Calculated properties

crystal  space group  case  functional  result  lab value
rhombohedral CaZn₃Se₄  R3m  -  HSE06 hybrid DFT  V/N 25.8 Å³ per atom  -
Ag2O  Fm-3m  -  HSE06 hybrid DFT  V/N 15.8 Å³ per atom  Ag2O (Pn-3m): volume 17.50 Å³/atom (diffraction)
rhombohedral CaReF₆  R3̄  -2% equibiaxial strain in (112̄0)  DFT-LDA  net spin moment 0.38 μB per atom  -
monoclinic La₃YSc₄S₁₂  Pm  -  MACE-MPA-0 (machine-learned potential)  G_Hill 33.75 GPa; Young's modulus (Voigt–Reuss–Hill average) 87.79 GPa; Voigt-Reuss-Hill Poisson ratio ν_VRH 0.301; polycrystalline longitudinal sound velocity 5.471 km/s; polycrystalline shear wave velocity 2.922 km/s; Debye temperature Θ_D from the average sound velocity 344.3 K  -
tetragonal CaWO₄  I4₁/a  +1.5% [001] uniaxial strain  HSE06 hybrid DFT  calculated band-gap energy 5.84 eV  -
LaAgAuSi2  F222  -  PET-OMat-S (machine-learned potential)  V/N 19.8 Å³ per atom  -
monoclinic SiO₂  C2  (010) plane strained biaxially by -2.4%, remaining dimensions unchanged  GGA-PBEsol  E(ε) − E(0) 4.301 meV atom⁻¹; ⟨σ_∥⟩ (tension positive) -1.817 GPa  -
trigonal CsKPbF₆  P312  -  SevenNet-l3i5 (machine-learned potential)  single-crystal elastic constant C44 7.94 GPa; Voigt-Reuss-Hill Poisson ratio ν_VRH 0.315; polycrystalline longitudinal sound velocity 2.497 km/s; polycrystalline shear wave velocity 1.297 km/s; Debye temperature Θ_D from the average sound velocity 148.1 K  -